Computed values

compound; symmetry; case; method; calculated electronic band gap [eV]; experiment
trigonal WSSe; P-3m1, no. 164; 2D slab, 2-layer-thick film; HSE06@PBE; 1.57; WSSe (P3m1): optical gap = 1.89 eV (film, 1 layer, 4 K, reflectance contrast and photoluminescence)
ordered AlP0.6As0.4; -; slab model of the (100) surface, ≈8-Å-thick layer, film plane {110} in the underlying cubic frame, outermost As exchanged for Sb; HSE06 hybrid DFT; 1.90; -
monoclinic ordered GaAs0.8Sb0.2; Cm, no. 8; -; HSE06@PBE; 0.94; -
trigonal lanthanum lutetium oxide; P3m1, no. 156; (11-20) facet, 7.5 Å thin film; PBE0@PBE; 5.08; LaLuO3 (Pnma): optical gap = 5.6 eV (at an unstated temperature, on a single crystal)
Al4As3Sb; Cm; (010) surface, 10.3 Å film; HSE06@PBE; 1.32; -
trigonal Ga2AlP3; P3m1, no. 156; (11-20) facet, 5.7 Å thin film; DFT-LDA; 0.30; -
orthorhombic MgZn2Te3; Imm2, no. 44; (100) facet, 6.5 Å thin film; HSE06@PBE; 2.47; -
monoclinic AuAsP2Se7; C2, no. 5; -; HSE06 hybrid DFT; 1.10; -
triclinic TaVTe5Se3; P1, no. 1; -; DFT (PBE); 0.00; -
orthorhombic GeSi2O6; C222, no. 21; -; HSE06@PBE; 6.39; -
zinc-blende cadmium sulphide; -; (110) facet, 12.4 Å thin film; HSE06@PBE; 2.35; bulk CdS (sphalerite, F-43m): band gap = 2.42 eV (298 K)
monoclinic AlNbO4; C2/m; -; HSE06@PBE; 5.56; -